Simulation summary

MS-PBEl predicts that ordered Ba0.5Sr0.5TeO4 (space group R-3, rhombohedral) has a formation energy from the elements of -1.6 eV/atom. DFT-r2SCAN gives tetragonal YNbO4 (space group I4_1/a, tetragonal) (-1.5% uniaxial strain along [001]) a static dielectric constant ε_0 of 19. DFT-r2SCAN gives In3Al4SbAs6 (space group Cm, monoclinic) a ρ of 4.687 g/cm³, an avg. NN distance r_NN of 2.514 Å, a cell parameter a of 18.28 Å, a unit-cell edge length b of 4.183 Å, a c of 10.22 Å and an angle between the a and c axes of the conventional cell of 111.8 deg. DFT-PBEsol gives Mn2FeZn (space group P4/mmm, tetragonal) a second-order elastic constant C12 of 148.6 GPa, a second-order elastic constant C13 of 137.7 GPa, a second-order elastic constant C33 of 211.2 GPa, a second-order elastic constant C44 of 143.3 GPa, a maximum local spin moment of 2.346 μ_B and a Poisson's ratio (Hill) of 0.274. DFT-PBEsol gives AgGaO2 (space group I-42d, tetragonal) a mean density of states in a window of roughly ±0.2 eV centred on E_F of 0.271 states/eV per atom. PET-OMat-S+D3(BJ) (machine-learned potential) gives BCl (space group P4_2/nmc, tetragonal) (at 1.5 GPa) (remark: without LO-TO splitting) a highest optical phonon frequency at Γ of 1396 cm-1. In the lab, BCl (P42/nmc) at ambient pressure shows a highest zone-centre phonon of 1302 cm⁻¹ (Raman and infrared spectroscopy). DFT-r2SCAN predicts that Al3PSb2 (space group P3m1, trigonal) (+1.6% uniaxial strain along [0001]) has a cell parameter a of 4.189 Å, a c of 20.99 Å, a ρ of 3.700 g/cm³, an avg. NN distance r_NN of 2.528 Å, a distance from antimony to the closest atom in its first coordination shell of 2.622 Å and a maximum distance from Sb to its first-shell neighbors of 2.693 Å. DFT (LDA) predicts that NiGe (space group P2_13, cubic) (remark: doubtful: the average over energy may be far from the value at the Fermi level itself, and can even change the other way) has a mean density of states in a window of roughly ±0.2 eV centred on E_F of 0.387 states/eV per atom. LAK gives Rh3NiAl4 (space group P4/mmm) a mean density of states in a window of roughly ±0.2 eV centred on E_F of 0.357 states/eV per atom. TASK gives ordered Ba0.25Sr0.75Te (space group P4/mmm, tetragonal) a hole effective mass (harmonic mean over directions) of 0.462 m₀. DFT-r2SCAN gives MgAl2Te4 (space group P4/nbm, tetragonal) a ρ of 4.606 g/cm³, an avg. NN distance r_NN of 2.721 Å, a cell parameter a of 7.938 Å, a c of 6.735 Å and an average nearest-neighbor distance at the 8-coordinate Mg site of 3.344 Å. DFT-PBEsol gives Mg2V2O7 (space group P-1) (+0.8% uniaxial strain along [100]) a static dielectric constant ε_0 of 13. Measurements on unstrained Mg2V2O7 (P-1) find a static permittivity of 10.5 (polycrystal, microwave dielectric measurement). HISS gives CaLa2Li3 (space group P4/mmm, tetragonal) (remark: without LO-TO splitting) a highest optical phonon frequency at Γ of 306 cm-1. DFT-PBEsol predicts that Sc2HfN3 (space group P-3m1, trigonal) has a second-order elastic constant C33 of 457.7 GPa, a second-order elastic constant C44 of 182.6 GPa, a Poisson's ratio (Hill) of 0.193, a longitudinal sound velocity v_l (polycrystalline) of 7.862 km s⁻¹, a polycrystalline transverse sound velocity of 4.849 km s⁻¹ and a θ_D from the mean sound velocity of 711.6 K. G0W0+BSE predicts that tetragonal SrHfO3 has a lowest direct exciton binding energy of 0.560 eV and a 589 nm refractive index with excitonic contributions included of 2.106. SG4 predicts that InAl2N3 (space group P-3m1, trigonal) (-0.8% uniaxial strain along [11-20]) has a V/N of 10 Å³/atom.